Na2Pb3I8 (C2/m)
functional: r²SCAN+rVV10
average Bader charge of Na: 0.87 e
average Bader charge of Pb: 1.01 e
average Bader charge of I: -0.60 e

C2H14N6O6P2Zn (Fdd2)
functional: r²SCAN+rVV10
volume: 9.9 Å³ per atom
measured: volume = 10.20 Å³/atom (298 K, diffraction)

La2Co2SiC (Immm)
functional: r2SCAN meta-GGA
intraband plasma frequency: 2.02 eV
root mean square (RMS) electron velocity on the Fermi surface: 2.33 ×10⁵ m/s
product of electrical resistivity ρ and carrier mean free path λ: 32.2 ×10⁻¹⁶ Ω m²
minimum plasma energy ħω_p: 1.29 eV
maximum Drude plasma frequency: 2.83 eV
electrical resistivity times electron mean free path (ρ·λ) for transport along the best axis: 18.3 ×10⁻¹⁶ Ω m²

GdIrGe (Pnma)
functional: r2SCAN meta-GGA
electron occupation of the 4s subshell per germanium atom: 1.3
germanium 4s band centre (filled states only, Fermi level at zero): -9.37 eV
electron occupation of the 4p subshell per germanium atom: 2.8
germanium 4p band centre (filled states only, Fermi level at zero): -3.55 eV

CuNiCoSe4 (Imma)
functional: r2SCAN meta-GGA
bulk resistivity times mean free path along the axis where the product is largest: 33.4 ×10⁻¹⁶ Ω m²
spin polarization of the current: 45 %

SrPd2In2 (C2/m)
functional: r2SCAN meta-GGA
average Bader charge of Sr: 1.43 e
average Bader charge of Pd: -0.85 e
average Bader charge of In: 0.13 e

Co2(SO4)3 (cobalt(III) sulfate) (Pbcn)
functional: r²SCAN+U
net spin moment: 0.00 μ_B/atom

Ni4RuPt3 (C2/m)
functional: r2SCAN meta-GGA
ruthenium electric field gradient (Vzz): 2.34 ×10²¹ V/m²
η of the EFG at Ru: 0.24
Ru quadrupolar coupling magnitude: 26.0 MHz
max. NQR freq. (Ru): 7.70 MHz